Formula; Symmetry; System; Theory; Remark; Result; experiment
niobium nitride (NbN); Pm3̄m, cubic; -; SOGGA; -; volume 12.4 Å³/atom; NbN (Fm-3m): volume = 10.57 Å³/atom (diffraction)
Ba₂CuGa₇; Cmm2, orthorhombic; Cd atom occupying a Ga lattice site (site 2 of 5), 1 out of 21; AM05; doubtful: it includes the strain energy of another functional's geometry; substitution energy 0.54 eV; -
KRb₂SnPbCl₈; P1̄, triclinic; -; MACE-MPA-0 (machine-learned potential); -; formation energy -1.57 eV/atom; -
La5YSb6; C2/m; -; DFT (r2SCAN); -; "lattice constant a 7.968 Å; lattice constant b 13.80 Å; lattice constant c 7.969 Å; density 6.086 g/cm³; mean distance to the nearest neighbour 3.215 Å; β of the conventional cell 109.5 °"; -
Pt₂PdIn₄; R3̄m, rhombohedral; -; DFT-PBEsol; without LO-TO splitting; highest zone-center phonon 174 cm-1; -
TlLaCu2Cl6; R-3; -; DFT-PBEsol; -; "density 3.819 g/cm³; mean distance to the nearest neighbour 2.359 Å; lattice constant a 6.818 Å; lattice constant c 22.13 Å; mean distance from Cu to its 6 nearest neighbours 3.075 Å"; -
lithium hexahydridoplatinate(IV) (Li₂PtH₆); Fm3̄m, cubic; (111) slab, slab thickness = 15.3 Å; HISS; -; electron affinity 2.61 eV; -
Fe₄Pt₃Pd₂ (001); C2/m, monoclinic; slab thickness = 7.7 Å; r2SCAN+rVV10; -; "density of states within about 0.2 eV of the Fermi level 0.607 states/eV per atom; spin polarisation near the Fermi level -60.34 %; largest spin moment on one atom 3.474 μB"; -
PbF₃; -; (001) slab, about 9 Å thick, with bromine in place of the outermost fluorine; MVS; -; ionization potential 7.84 eV; -
ordered GeTe₀.₇₅Se₀.₂₅; Pm3̄m, cubic; -; r2SCAN+rVV10; -; volume 25.2 Å³/atom; -
Ag₂GeSTe₂; Cm, monoclinic; Zn atom occupying an Ag lattice site, 1 out of 12; DFT (r2SCAN); -; substitution energy -0.69 eV; -
Pt₃Ni; R3̄m, rhombohedral; -; MEAM (force field); -; volume 14.2 Å³/atom; -
Ca₂Cu₃NiAs₄; P4̄m2, tetragonal; neutral Cu-on-Ca antisite, 30-atom host supercell; DFT (r2SCAN); -; density of states within about 0.4 eV of the Fermi level 0.392 states/eV per atom; -
LiFeO3; Pnna; (100) surface, 9.5 Å film; hybrid DFT (HSE06); not the ground state; magnetic moment 0.60 μB/atom; -
Pt3Al; P4/mbm; Lu substituting for Pt (site 2 of 3), 1 in 24; DFT-PBEsol; -; density of states within about 0.4 eV of the Fermi level 0.440 states/eV per atom; -
Mn2Co3Al; Cmmm; (100) surface, 7.9 Å film; DFT-PBEsol; -; surface energy 2.77 J/m2; -